First-principles data

crystal; symmetry; case; functional; remark; result; experiment
tetragonal CoTaZrSi2; I-4m2; Zn on the Co site (Zn_Co), 1 in 5; HSE06 hybrid DFT; -; "electronic DOS in a window of about ±0.4 eV centered on the Fermi energy 0.386 states/eV per atom; spin polarization ratio near the Fermi energy 11.27 %; M_tot per cell 9.085 Bohr magnetons; maximum spin magnetic moment on a single atom 1.908 Bohr magnetons"; -
alpha-anhydrous magnesium chloride; -; two-dimensional structure, 2 layers; PBEsol+D3; -; conduction band minimum below the vacuum level 2.27 eV; -
HfNb2AlC2; P63/mmc; -; PBEsol+SOC; -; electronic DOS in a window of about ±0.4 eV centered on the Fermi energy 0.304 states/eV per atom; -
orthorhombic Al4Ga2La; Cmmm; -; TM; doubtful: it includes the strain energy of another functional's geometry; formation enthalpy -0.31 eV/atom; -
SrRuIrSi2; I-4m2; (100) surface, 8.3 Å film; DFT-LDA; -; workfunction 4.26 eV; -
(010) monoclinic Zn4HgS2Te3 surface; Cm; 6.2 Å film; HISS+SOC; -; calculated direct gap Eg,dir 2.739 eV; -
Mg2Sc3Zr; P4/mmm; -; HSE06 hybrid DFT; -; "electronic DOS in a window of about ±0.4 eV centered on the Fermi energy 0.719 states/eV per atom; polycrystalline shear modulus in the Voigt-Reuss-Hill approximation 38.60 GPa; Hill-averaged Young's modulus 94.61 GPa; C11 123.2 GPa; C12 6.70 GPa; C13 46.45 GPa"; -
rhombohedral Zn2Mg2BaGe2; R-3m; Si on the Ge site (Si_Ge), 1 in 8; SOGGA; doubtful; electronic DOS in a window of about ±0.4 eV centered on the Fermi energy 0.254 states/eV per atom; -
tetragonal Zn4Pt2Ba; P42/mnm; Pd on the Pt site (Pd_Pt), 1 in 8; r2SCAN meta-GGA; -; electronic DOS in a window of about ±0.4 eV centered on the Fermi energy 0.278 states/eV per atom; -
triclinic Ga5AlV4; P1; -; r2SCAN meta-GGA; -; V/N 14.3 Å³ per atom; -
(10-10) hexagonal Pt2IrY3Mg3 surface; P-62m; 18.9 Å film; GGA-PBEsol; -; surface energy σ 1.29 J/m²; -
monoclinic NiPS; P21/c; -; r2SCAN meta-GGA; -; V/N 14.5 Å³ per atom; NiPS (P213): volume = 14.16 Å³/atom (diffraction)
Cs2UI4Br2; I4/mmm; -; PBEsol+U; -; magnetic moment 0.22 μ_B/atom; -
Ti2Pt2InBi; I-42d; -; MACE-MPA-0+D3(BJ) (machine-learned potential); -; bulk modulus B 131 GPa; -
AuTi; -; film with its surfaces parallel to the (100) planes, about 14 Å thick, with Ag for the outermost Au; r2SCAN meta-GGA; -; "electronic DOS in a window of about ±0.2 eV centered on the Fermi energy 0.759 states/eV per atom; spin polarization ratio near the Fermi energy 19.50 %; maximum spin magnetic moment on a single atom 1.103 Bohr magnetons"; -
hexagonal Ni3FeCo4; P-6m2; -; MEAM (force field); -; "polycrystalline shear modulus in the Voigt-Reuss-Hill approximation 87.73 GPa; Hill-averaged Young's modulus 231.8 GPa; C11 326.1 GPa; C12 154.5 GPa; C13 152.4 GPa; C33 372.3 GPa"; -